Computed values

1. ScGe₂SbSe₅, isolated sheet, -3% in-plane biaxial strain: HSE (remark: doubtful) conduction band minimum below the vacuum level 3.85 eV
2. ordered W₀.₂₅Mo₀.₇₅Te₂ in Pmm2: GGA-PBE (remark: doubtful) m_h* (harmonic average over directions) 1.511 m_e
3. In₄Ag₄Se₇S in R3m: SevenNet-l3i5 (machine-learned potential) lowest ω_opt(Γ) (< 0 if imaginary) 22.92 1/cm
4. PdPt₂Si in Pmc2₁: GGA-PBE (remark: doubtful: the cell's symmetry or starting geometry may have kept it from a lower structure) formation enthalpy -0.41 eV/atom
5. VGaS₄ in Cmcm, under biaxial strain of +1.6% in the (001) plane, other dimensions fixed: GGA-PBEsol calculated energy gap 0.49 eV
6. sphalerite (ZnS), +0.8% [001] uniaxial strain: GGA-PBE (remark: without LO-TO splitting) highest-frequency Γ mode without LO–TO splitting 260 1/cm [observed: unstrained ZnS (F-43m): highest zone-centre phonon = 276.9 cm⁻¹ (inelastic neutron scattering at room temperature)]
7. CoNi2Cu2 in R3m, -0.5% biaxial strain in the (0001) plane: EAM (force field) cell volume per atom 11.2 Å^3/atom
8. Si2GeSn in P3m1, +1% biaxial strain in the (0001) plane: GGA-PBE cell volume per atom 25.4 Å^3/atom
9. HgCaP in P6̄2m: MACE-MPA-0 (machine-learned potential) cell volume per atom 23.4 Å^3/atom
10. AlInMgO₄ in R3m: MACE-MPA-0 (machine-learned potential) c44 72.91 GPa, Poisson's ratio (Voigt–Reuss–Hill average) 0.311, longitudinal sound speed in the polycrystalline material 7.163 km/s, speed of sound (shear waves, polycrystal) 3.753 km/s, Debye temperature from elastic constants 553.0 K
11. BAlSb2 in R3m, -1% biaxial strain in the (0001) plane: r²SCAN calculated energy gap 0.00 eV
12. ordered MnS₀.₅Te₀.₅ in R3̄m, uniaxial [0001] strain of +2.4%, laterally clamped: GGA-PBEsol calculated energy gap 0.00 eV